Computed values

Calculations on wurtzite MgS (P63mc) with DFT-LDA yield an electron effective mass m* of 0.25 m₀.

Calculations on BaSrTi2O6 (R3m) (-1% biaxial strain in the (0001) plane) with GGA-PBEsol yield an electron effective mass m* of 0.68 m₀.

With DFT-LDA, we obtain for Ga2TeSe (R3m) (remark: doubtful: the gap is so narrow that the bands may be inverted) an electron effective mass m* of 0.08 m₀.

With DFT-LDA, we obtain for a sheet of SnPbSSe (+0.75% biaxial strain in its plane) an electron effective mass m* of 0.17 m₀.

With GGA-PBEsol, we obtain for BaNiSe2 (R-3m) an electron effective mass m* of 1.27 m₀.

With SCAN, we obtain for CsLiMoS4 (F-43m) an electron effective mass m* of 2.98 m₀.

Calculations on InNbC2 (P63mc) with RPBE (remark: doubtful) yield an electron effective mass m* of 0.63 m₀.

With DFT-LDA, we obtain for Mg2Cd3Zn3O8 (P3m1) (+1.2% uniaxial strain along [0001]) an electron effective mass m* of 0.14 m₀.

With PBE+D3(BJ), we obtain for SnO (Cmc21) (at 2 GPa) an electron effective mass m* of 0.23 m₀.

Calculations on Ba2ScNbO6 (Pmm2) with r²SCAN yield an electron effective mass m* of 0.98 m₀.

Calculations on 8H-ZnS with GGA-PBEsol yield an electron effective mass m* of 0.17 m₀. Experimentally, ZnS (F-43m) has an electron mass of 0.2 m_e (infrared cyclotron resonance in pulsed fields).

Calculations on GeTiO3 (R-3) with rev-vdW-DF2 yield an electron effective mass m* of 1.51 m₀.

With PBE+D3(BJ), we obtain for anti-Ruddlesden-Popper Ca4Sb2O (+1.6% biaxial strain in the (001) plane) an electron effective mass m* of 0.21 m₀.

Calculations on AgPO3 (Fd-3m) with r2SCAN+D3(BJ) yield an electron effective mass m* of 0.33 m₀.

With GGA-PBE, we obtain for InGa2P3 (R3) (at 1.5 GPa) an electron effective mass m* of 0.11 m₀.

With GGA-PBEsol, we obtain for CdSnSiGeO7 (P1) an electron effective mass m* of 0.30 m₀.

With revPBE+D3(BJ), we obtain for a sheet of Sb2S3 (+2.4% biaxial strain in its plane) an electron effective mass m* of 0.22 m₀.

Calculations on WMo3S8 (Imm2) (-0.5% biaxial strain in the (010) plane) with GFN1-xTB (tight binding) (remark: doubtful: it relaxed to a cell whose proportions differ from the given one's by over 8%) yield an electron effective mass m* of 0.86 m₀.

With GGA-PBEsol, we obtain for a sheet of WMoO6 (+2.4% biaxial strain in its plane) (remark: doubtful) an electron effective mass m* of 0.78 m₀.

With GGA-PBE, we obtain for Cu2Al2SSe3 (C2) an electron effective mass m* of 0.14 m₀.

With GGA-PBEsol, we obtain for Rb2CuSbCl6 (P-3m1) an electron effective mass m* of 0.61 m₀.

With DFT-LDA, we obtain for B2NP (Pmm2) (at 0.5 GPa) an electron effective mass m* of 0.73 m₀.

With GGA-PBEsol, we obtain for CaCN2 (R-3m) (+1% biaxial strain in the (0001) plane, other dimensions held) an electron effective mass m* of 0.61 m₀.

With RPBE, we obtain for TaSbV2O10 (P4) (-0.8% biaxial strain in the (001) plane) an electron effective mass m* of 1.21 m₀.

Calculations on 1T-HfSe2 with r2SCAN+rVV10 yield an electron effective mass m* of 0.49 m₀.

With DFT-LDA, we obtain for Ga3Al2InN6 (P31m) an electron effective mass m* of 0.21 m₀.

Calculations on KYSn2O6 (I-42m) with GGA-PBEsol yield an electron effective mass m* of 0.31 m₀.

With r²SCAN, we obtain for Pb2AlTaO6 (P4/mmm) (-0.5% biaxial strain in the (001) plane) (remark: doubtful) an electron effective mass m* of 0.43 m₀.

Calculations on Si5GeN8 (Pm) (-1.5% biaxial strain in the (001) plane) with r²SCAN yield an electron effective mass m* of 0.46 m₀.

Calculations on SnSi4C5 (R3m) with GFN1-xTB (tight binding) yield an electron effective mass m* of 0.47 m₀.

Calculations on Ta3VN4O4 (Cm) (on the lattice of Ta3NbN4O4) with GGA-PBEsol (remark: doubtful) yield an electron effective mass m* of 2.02 m₀.

With PW91, we obtain for CdAl2Se2Te2 (C2) (+3% biaxial strain in the (001) plane) an electron effective mass m* of 0.18 m₀.